DFT results

r2SCAN meta-GGA predicts that FeNi4Zn3 (space group No. 123) (remark: the magnetic order is undecided) has a largest atom-resolved magnetic moment of 3.13 μ_B, a magnetization of 0.00 T, a Fermi-level spin polarization magnitude of 0.00 % and a FM stabilisation energy against the most favourable competing order of -2 meV per magnetic atom.
the study of adsorption in HSE06 (starting from r2SCAN's structures) gives the (031) facet of Th2Al2C3 (space group No. 58) (remark: at this coverage) a HSE06 adsorption energy of H of -0.39 eV.
PET-MAD gives the (102) facet of DyNi4P3 (space group No. 123) a MLIP molecular adsorption energy of CH4 (MLIP-relaxed structures) of -0.30 eV.
DFT (PBEsol) gives the (10-10) facet of hafnium tin carbide MAX phase (space group No. 194) a γ_surf of 1.82 J m⁻².
r2SCAN meta-GGA predicts that the (211) facet of MgCuZn (space group No. 74) has a γ_surf of 1.32 J m⁻².
r2SCAN meta-GGA predicts that Ti5Ga3 (space group P63/mcm) has an atomic volume of 16.4 Å³/atom. As measured, Ti5Ga3 (P63/mcm) has a volume of 16.55 Å³/atom (diffraction).
r2SCAN meta-GGA gives HfBi (space group Cmcm) a shear modulus of elasticity of 54 GPa and a Young modulus of 136 GPa.
r2SCAN meta-GGA gives ZrMoP (space group No. 189) a theoretical density of 7.57 g/cm^3, an energy relative to the most stable decomposition products of -34 meV per atom, a cohesive energy of 5.97 eV per atom and an electronic density of states at the Fermi level N(E_F) of 0.38 per eV per atom.
r2SCAN+rVV10, with faces that a learned potential relaxed and DFT didn't gives Na2HgSnS4 (space group I-4) (face: (0 0 1)) a 5 nm particle formation energy from slabs optimized with a machine learning potential rather than DFT of -0.696 eV per atom.
r2SCAN+DMFT at 600 K with a fixed double counting predicts that D03 Fe3Co (double counting: fixed, kelvin: 600) has a smaller of the magnetic-ion shares of the valence and conduction band edge states in DMFT, taken as 0 when no gap exists or a wide band sets it of 0.00 %.
r2SCAN+rVV10 predicts that Ge4AsTe5 (space group Immm) has an elongation ratio of the Wulff shape of 1.04, a flatness of the minimum-surface-energy crystal shape of 1.086, a fraction of the Wulff shape covered by the predominant {hkl} family of 41 %, an area-averaged γ of the equilibrium crystal shape (ECS) of 0.34 J m⁻², a formation energy at a particle size of 5 nm of 0.098 eV per atom and an ECS sphericity of 0.95.
r2SCAN meta-GGA gives GaTa4Te4Se4 (space group No. 216) a largest atom-resolved magnetic moment of 0.14 μ_B, a magnetization of 0.03 T, a Fermi-level spin polarization magnitude of 82 % and a FM stabilisation energy against the most favourable competing order of 4 meV per magnetic atom.
r2SCAN meta-GGA gives the neutral V_O defect in Cd2TeO5 (space group No. 14) a M_tot(with vacancy) − M_tot(pristine) of 0.00 μ_B.
r2SCAN meta-GGA gives GdPt4In (space group No. 216) (remark: the magnetic order is undecided) a net spin moment of 1.18 μ_B/atom.
r2SCAN+rVV10 predicts that NbSe (space group P-6m2) has a bulk modulus B of 163 GPa.
r2SCAN meta-GGA predicts that the (101) surface of Hf3P (space group P42/n) has a γ_surf of 2.12 J m⁻².
HSE06 hybrid DFT gives Ga4SnO7 (space group No. 31) a computed smallest direct gap of 4.25 eV.
r2SCAN meta-GGA predicts that the (210) surface of Cu3SbSe3 (space group Pnma) has a γ_surf of 0.22 J m⁻².
r2SCAN+rVV10 predicts that Hg7Cd24TcTe32 (space group P-43m) has a bulk modulus B of 43 GPa.
r2SCAN+rVV10 predicts that NiMo6Te8 (space group No. 1) has a shear modulus of elasticity of 28 GPa and a Young modulus of 71 GPa.
DFT (PBEsol) predicts that the N_i defect in TiTa2C2 (space group No. 15) has a binding energy (BE) of one additional N atom of 3.19 eV, a relaxation volume of one N interstitial of 0.1 Å3 and a net cell magnetic moment change ΔM for one added N atom of 0.00 μ_B.
rev-vdW-DF2 predicts that tantalum triselenide (TaSe3) (space group No. 11) has a formation energy of -0.68 eV per atom.
r2SCAN+rVV10 gives BaCa2Ga2Al3 (space group P63/mmc) a theoretical density of 3.79 g/cm^3, an energy relative to the most stable decomposition products of -25 meV per atom, a cohesive energy of 3.47 eV per atom and an electronic density of states at the Fermi level N(E_F) of 0.31 per eV per atom.
r2SCAN+rVV10 predicts that BeIn2Se4 (space group No. 121) has a formation energy of -0.75 eV per atom.
r2SCAN meta-GGA gives Mn3Fe3Ga2 (space group P-4m2) a shear modulus of elasticity of 42 GPa and a Young modulus of 113 GPa.
HSE06 hybrid DFT gives GdV2O4 (space group No. 62) a computed smallest direct gap of 1.66 eV, a theoretical density of 6.96 g/cm^3 and an energy relative to the most stable decomposition products of 56 meV per atom.
r2SCAN+U predicts that rock-salt manganese(II) oxide has a formation energy of -1.97 eV per atom. Experimentally, it has a formation enthalpy of -385.1 kJ/mol, or -1.996 eV/atom (cubic, 298 K).
r2SCAN meta-GGA predicts that the neutral V_O defect in Ba2IrO6 (space group No. 225) has a M_tot(with vacancy) − M_tot(pristine) of 3.24 μ_B.
r2SCAN meta-GGA gives Cs3BAs2 (space group No. 15) a bulk modulus B of 15 GPa.
the study of a defect (r2SCAN, against HSE06's band edges) gives the Se_i defect in YTa3N6 (space group No. 11) a defect formation energy at mid-gap under the most favorable growth conditions of 5.10 eV and a formation energy of the interstitial with the Fermi level at midgap, referenced to the pure element of 4.22 eV.
HSE06 hybrid DFT gives In24As7PO56 (space group No. 5) a computed band gap including spin-orbit coupling of 2.53 eV.
r2SCANh predicts that GaTi8Nb8Sb7O48 (space group No. 1) has a computed band gap including spin-orbit coupling of 3.29 eV, a theoretical density of 5.30 g/cm^3 and an energy relative to the most stable decomposition products of 31 meV per atom.